Simulation summary

formula, space group, case, experimental value, functional, bulk modulus B [GPa]
Mo, -, -, bulk modulus = 261 GPa (293 K), GGA-PBEsol, 281
WC-type SZr, -, -, -, PET-OMAD-S (machine-learned potential), 141
rock-salt LaTe, Fm-3m, -, bulk modulus = 60.6 GPa, GGA-PBEsol, 62
ReSi, P213, -, -, PET-OMAD-S (machine-learned potential), 244
HgK4P2, R-3m, -, -, GGA-PBEsol, 18
NaNbO3, R3c, -, NaNbO3 (Pbcm): bulk modulus = 157.5 GPa (298 K), GGA-PBEsol, 117
TaWMo2, Fm-3m, -, -, r²SCAN, 270
MgO2Zn, R-3m, -, -, GGA-PBEsol, 173
Cl3Cs2Rb, P-3m1, -, -, GGA-PBEsol, 19
CCaN2, R-3m, -, -, GGA-PBEsol, 75
C4NbTaTi2, P4/mmm, -, -, MACE-MPA-0 (machine-learned potential), 308
NbTaW2, F-43m, -, -, GGA-PBEsol, 257
B2 MgAg, Pm-3m, -, "bulk modulus = 64.8 GPa (beta', single crystal, 350 K, from single-crystal elastic constants)", LAK, 60
LuPt2Sb2Y, P-4m2, -, -, GGA-PBEsol, 113
monoclinic Ga2S3, -, -, "bulk modulus = 49 GPa (powder, high-pressure X-ray diffraction data of Lai et al.)", GGA-PBEsol, 36
AsLiO3, R-3c, -, -, SevenNet-l3i5+D3(BJ) (machine-learned potential), 44
NaLiCo2O4, R-3m, 1 + 1 superlattice, -, PET-MAD-S 1.6 (machine-learned potential), 149
B1 CaTe, -, -, bulk modulus = 41.8 GPa (rocksalt), GGA-PBEsol, 41
AsGa2P, R-3m, at the lattice parameters of Al2PAs, -, GGA-PBEsol, 104
Al5Cu, P2/m, -, -, EAM (force field), 93
STeZn2, R3m, +2.25% equibiaxial strain in (0001), -, GGA-PBEsol, 53
In3PSb2, Imm2, -, -, PET-OMAD-S (machine-learned potential), 47
AlB2-type TiB2, P6/mmm, -, "bulk modulus = 256 GPa (hexagonal, from single-crystal elastic constants)", GGA-PBEsol, 266
GaInN2, R3m, "ε_[0001] = +1%, uniaxial", -, GGA-PBEsol, 151
Br4CuK2, P4/mmm, -, -, GGA-PBEsol, 11
NaCl-type IRb, -, at 2 GPa, "IRb (rock-salt, Fm-3m) at ambient pressure: bulk modulus = 10.5 GPa", PET-OMAD-S (machine-learned potential), 21
HfTiGe2Si2, F222, -, -, r²SCAN, 132
Al4Sb3As, R3m, -, -, PET-MAD-S 1.6 (machine-learned potential), 54
Ag3Ni, P-6m2, -, -, GGA-PBEsol, 136
Mo2Ta, I4/mmm, -, -, PET-OMAD-S (machine-learned potential), 235
B2 AuMg, -, -, -, r²SCAN, 92
AlInN2, P3m1, +0.8% equibiaxial strain in (0001), -, GGA-PBEsol, 155